- silica (SiO2) (Ima2), +0.75% (100) biaxial strain: PBEsol elastic strain energy 0.157 meV/atom, direction-averaged in-plane stress σ_ip (positive for tension) 0.202 GPa
- Pb2ZrSnO6 (Amm2), -1% (100) biaxial strain: LDA average electron effective mass 0.45 m0
- Pd2CuSb (P-6m2): PET-MAD-S 1.6 (machine-learned potential) lowest ω_opt(Γ) (< 0 if imaginary) 119.5 cm⁻¹
- PtCu3As2 (P-4m2), +3% shear strain between [001] and [110]: MACE-MPA-0 (machine-learned potential) elastic strain energy -0.005 meV/atom, shear stress -0.072 GPa
- Rb2CsScF6 (I4/m): LDA heat of formation -3.6 eV atom⁻¹
- Y3Sc4GaN8 (Pm): PW91 (remark: doubtful: it includes the strain energy of another functional's geometry) heat of formation -1.6 eV atom⁻¹
- ScCu2InO4 (C2/m): optB86b-vdW (remark: doubtful: it includes the strain energy of another functional's geometry) heat of formation -1.9 eV atom⁻¹
- AgPb4Se4S4 (R3m): r2SCAN (remark: doubtful: it includes the strain energy of another functional's geometry) heat of formation -0.2 eV atom⁻¹
- strontium bismuth tantalate (SrBi2Ta2O9) (I4/mmm), -2% (001) biaxial strain: r2SCAN mean atomic volume 13 Å³ per atom; vs experiment: unstrained SrBi2Ta2O9 (I4/mmm): volume = 13.85 Å³/atom (diffraction)
- α-tungsten carbide: r2SCAN heat of formation -0.2 eV atom⁻¹; vs experiment: formation enthalpy = -38.1 kJ/mol (hexagonal, 298 K, error above 10%)
- TaWN2 (Pmm2), +1.5% (001) biaxial strain: MACE-MPA-0 (machine-learned potential) mean atomic volume 10 Å³ per atom
- MgZrAgTl (F-43m): PBE lowest ω_opt(Γ) (< 0 if imaginary) 85.61 cm⁻¹
- BaSrZr2O6 (Amm2): PET-OMat-S+D3(BJ) (machine-learned potential) mean atomic volume 15 Å³ per atom
- Zr2PtNi (P4/mmm): RPBE mean density of states in a window of roughly ±0.2 eV centred on E_F 1.167 states/eV per atom, ⟨v_F⟩ 3.839 10⁵ m/s
- bcc molybdenum, [111] axis strained by +2.4%, remaining dimensions unchanged: PBEsol mean density of states in a window of roughly ±0.2 eV centred on E_F 0.628 states/eV per atom, ⟨v_F⟩ 7.878 10⁵ m/s, elastic strain energy 10.88 meV/atom, σ_uniaxial (tensile > 0) 9.161 GPa
- orthorhombic perovskite sodium tantalate (Pnma), P = 4 GPa: PBEsol lattice parameter along the a axis 5.484 Å, length of lattice vector b 7.715 Å, length of lattice vector c 5.407 Å, ρ_calc 7.315 g/cc, mean nearest-neighbor separation 2.047 Å, shortest center-to-vertex distance in the Na coordination polyhedron 2.340 Å; vs experiment: NaTaO3 (Pnma): a = 5.658, b = 7.931, c = 5.588 Å (diffraction, on the paper's own axes); NaTaO3 (perovskite type, Pnma) at ambient pressure: density = 7.119 g/cm³ (X-ray cell volume)
- BaSrHf2O6 (Fm-3m): MS2 theoretical band gap 3.9 eV
- NbMo (Cmmm): PBE heat of formation -0.1 eV atom⁻¹
- WMoCo3Ru3 (P-6m2): PET-OMAD-S (machine-learned potential) mean atomic volume 13 Å³ per atom
- Pb2TiSnO6 (P4/mmm): SevenNet-0 (machine-learned potential) G_H 84.34 GPa, Young's modulus (Voigt–Reuss–Hill average) 216.7 GPa, c11 276.9 GPa, c12 115.6 GPa, c13 108.3 GPa, c33 289.5 GPa
- TaFe3 (Fm-3m): PBEsol theoretical band gap 0.0 eV
- BaZrS3 (P63/mmc): PBE mean atomic volume 26 Å³ per atom
- CaCrCl5 (C2/c), FM: PBE maximum atom-resolved spin moment 3.065 μB
- MoV4N5 (R-3m), P = 8 GPa: PBEsol mean density of states in a window of roughly ±0.2 eV centred on E_F 0.781 states/eV per atom